Computed values

Within HSE06, In₆AlN₆Sb [R3m] is found to have a volume of 16.9 Å³/atom.
Within AFQMC, MgC₂ (magnesium dicarbide) [C2/m] is found to have a cohesive energy of 5.258 eV/atom.
InGaN2 [I-42d] (+1% biaxial strain in the (001) plane, other dimensions held) was studied in r2SCAN0, where its calculated band gap equals 2.24 eV. Experiment gives In0.5Ga0.5N (alloy, wurtzite, P63mc) a band gap of 1.75 eV (film, 295 K, optical absorption).
WMn2Pt [P4/mmm] was studied in LDA, where its calculated band gap equals 0.00 eV.